crystal & symmetry & system & experiment & functional & result \\
\hline
NaTiF4 & Pbcn & - & - & r²SCAN & largest atomic moment 0.68 μB; magnetisation 0.00 T; lead of parallel spins over the best other order -4 meV per magnetic atom \\
LiBF₄ & Cc, #9 & - & - & r²SCAN & shear modulus 3 GPa; Young's modulus 8 GPa \\
RbCaYF₆ (rubidium calcium yttrium fluoride) & P6̄, #174 & - & - & HSE & net magnetic moment 0.00 μB per atom \\
Ni5V2O10F2 & P1 & - & - & r2SCAN+rVV10 & density 4.91 g/cm³; cohesive energy 5.24 eV/atom \\
Tb₂Rh₃Si (terbium rhodium silicide) & R3̄m, #166 & - & - & r²SCAN & density 10.53 g/cm³; states at Fermi level 0.478 per eV per atom \\
Y-Pt-Al compound YPt₂Al & R3̄m, #166 & - & - & r²SCAN & net magnetic moment 0.00 μB per atom \\
Lu2O2Te & P-3m1 & - & - & r²SCAN & volume 17.8 Å³ per atom \\
ZnTaO₃F & Pc, #7 & - & - & G0W0 with spin-orbit coupling & computed band gap 6.08 eV \\
LiBeP (lithium beryllium phosphide) & P6̄m2, #187 & - & LiBeP (P4/nmm): volume 13.15 Å³/atom (diffraction) & a learned potential, on a structure that the potential relaxed and DFT didn't & volume by a learned potential, on a structure that it relaxed and DFT didn't 14.78 Å³ per atom; formation energy by a learned potential, on a structure that it relaxed and DFT didn't -0.582 eV per atom; energy above rivals by a learned potential, on a structure that it relaxed and DFT didn't 104 meV per atom \\
Pd₂BeSi (palladium beryllium silicide) & P2₁, #4 & treated as non-magnetic & - & r²SCAN & volume 12.7 Å³ per atom \\
CuSe₂Br & P2₁/c, #14 & - & - & r2SCAN+rVV10 & formation energy -0.24 eV per atom \\
Ta3Os5 & P4/mmm & - & - & GGA-PBE & net magnetic moment 0.00 μB per atom \\
Zr5RhSb3 & P63/mcm & - & - & r²SCAN & density 8.05 g/cm³; energy above competing phases 47 meV/atom; cohesive energy 5.44 eV/atom; states at Fermi level 0.87 per eV per atom \\
AgBiCdO₄ (silver bismuth cadmium oxide) & P2/m, #10 & - & - & r2SCAN+rVV10 & density 6.77 g/cm³; energy above competing phases 120 meV/atom; cohesive energy 3.46 eV/atom \\
Cs₂LiSbS₄ & I4̄2m, #121 & - & - & r2SCAN+rVV10 & formation energy -1.04 eV per atom \\
K₂CuSe₂ (potassium copper selenide) & Pmm2, #25 & treated as non-magnetic & - & r²SCAN & formation energy -0.89 eV per atom \\
Th₃O₅F₂ & R3̄m, #166 & - & - & r²SCAN & volume 14.0 Å³ per atom \\
Ba₃In₂S₅I₂ & I4/mmm, #139 & - & - & HSE & computed least direct gap 0.73 eV \\
NaLiSO₄ & Cc, #9 & - & - & HSE & net magnetic moment 0.00 μB per atom \\
Na₆(C₂)(CN₂)₂ & C2/m, #12 & - & - & HSE & computed least direct gap 5.43 eV \\
BrF₅ & I4, #79 & - & - & r²SCAN & volume 15.1 Å³ per atom \\
CsCr2F6 & C2 & - & - & r²SCAN & computed least direct gap 1.06 eV \\
K2Cu(CO3)2 & C2/m & - & - & r²SCAN & largest atomic moment 0.67 μB; magnetisation 0.08 T; lead of parallel spins over the best other order 0.0 meV per magnetic atom \\
Zr6NiTe2 & P-62m & - & - & r²SCAN & bulk modulus 121 GPa \\